First-principles data

Task: estimate the DFT-LDA result for bcc vanadium.
Answer: atomic volume 12.6 Å3/atom
Experiment gives it a volume of 13.88 Å³/atom (diffraction).

Task: estimate the DFT (r2SCAN) result for WTiSn$_2$S$_8$ [C2/m].
Answer: atomic volume 22.4 Å3/atom

Task: estimate the rSCAN result for cassiterite (stannic oxide).
Answer: atomic volume 12.0 Å3/atom
In the lab, it shows a volume of 11.92 Å³/atom (diffraction).

Q: What does rVV10 give for TiFe$_4$Ir [F-43m] (+2.4% uniaxial strain along [001])?
A: The atomic volume is 12.7 Å3/atom.